pyrochlore-type scandium disilicate, -1% (111) biaxial strain
functional: r2SCAN+D3(BJ)-ATM
theoretical band gap: 4.37 eV

ordered Mg0.5Zn0.5O (P4/mmm), pressure: 5 GPa
functional: GLLB-SC
theoretical band gap: 3.46 eV
observed: Mg0.5Zn0.5O (alloy, P63mc): band gap 4.5 eV (film)

GaTe (gallium(II) telluride) (R-3m), +0.75% [11-20] uniaxial strain
functional: TM
theoretical band gap: 0.24 eV
observed: unstrained GaTe (monoclinic layered, C2/m): band gap 1.66 eV (photoluminescence)

HgGa4P4Te (R3m)
functional: HISS
theoretical band gap: 0.76 eV